[AM05] NiAs-type MgSe (P63/mmc), -1.5% biaxial strain in the (0001) plane: calculated band gap = 2.39 eV [expt.: unstrained MgSe (zincblende, F-43m): band gap 4.0 eV]
[PBEsol] SrCaF4 (I41/amd): formation energy = -3.94 eV per atom
[TM] GaScIn2N4 (Cmmm): volume = 11.6 Å³ per atom
[MACE-MPA-0 (machine-learned potential)] NbCd3 (Pm-3m): volume = 19.5 Å³ per atom [expt.: volume 18.72 Å³/atom (diffraction)]
[r2SCAN] Sr2Zn2GeSn (P-6m2): formation energy = -0.61 eV per atom
[PBEsol] B2AsN (P-4m2), at 8 GPa (remark: without LO-TO splitting): highest zone-center phonon frequency = 861 cm⁻¹
[PBEsol] HfTaSi (P4/nmm): lowest optical phonon at the zone centre (negative if imaginary) = 100.3 cm⁻¹
[PBEsol] Pb3Sn2SeTe4 (I4mm), +2.4% [100] uniaxial strain, lateral dimensions fixed: lowest optical phonon at the zone centre (negative if imaginary) = -41.52 cm⁻¹